crystal	symmetry	method	remark	atomic volume [Å³/atom]	lab value
Al4Cu3	#12	MACE-MPA-0 (machine-learned potential)	-	14.0	-
Bi3SbS2Te4	#8	PET-OMat-S (machine-learned potential)	doubtful: it relaxed to a cell whose proportions differ from the given one's by over 8%	35.0	-
LaB2O4Cl	P-1	MACE-MPA-0 (machine-learned potential)	-	14.0	volume 13.53 Å³/atom (diffraction)
GaAl2PSbAs	P1	r²SCAN+rVV10	-	23.7	-
ordered Si0.1Ge0.9	#8	GGA-PBEsol	-	22.5	-
YScN2	Pmmn	GGA-PBE	-	13.1	-
CsCl-type FeCo	-	GGA-PBE	-	11.5	volume 11.66 Å³/atom (diffraction)
zircon-type ZrSiO4	-	GGA-PBEsol	-	10.9	volume 10.88 Å³/atom (diffraction)
Al3Ru2	#139	MACE-MPA-0 (machine-learned potential)	-	13.8	-
Hf6CN5	#12	r²SCAN	-	11.6	-
W3VTi6Si6	#149	r²SCAN	-	14.9	-
Ge2SSe	P21/m	rev-vdW-DF2	-	22.2	-
BiLuLi2S4	#12	PET-MAD-S 1.6 (machine-learned potential)	-	20.4	-
Sn2ZrGeO8	#82	GGA-PBE	-	11.3	-
MnP-type CrP	-	GGA-PBEsol	-	11.7	volume 12.47 Å³/atom (diffraction)
MgAg	Pm-3m	revPBE	-	19.2	volume 18.16 Å³/atom (diffraction)
TiZrHfGeO8	#82	SevenNet-l3i5 (machine-learned potential)	-	10.8	-
Pb3C2Ge	#156	PET-OMAD-S (machine-learned potential)	-	22.2	-
Li6Sb2Se5S	#1	GGA-PBE	-	23.3	-
Si2AsP	Cm	PET-OMat-S+D3(BJ) (machine-learned potential)	-	20.9	-
Al2GaInO6	#146	MACE-MPA-0 (machine-learned potential)	-	10.1	-
InH3O3	P63/m	GGA-PBEsol	-	9.1	-
WSSe	#164	PET-OMat-S+D3(BJ) (machine-learned potential)	-	18.8	-
Cd6S5Se	#8	PET-OMat-S (machine-learned potential)	-	26.8	-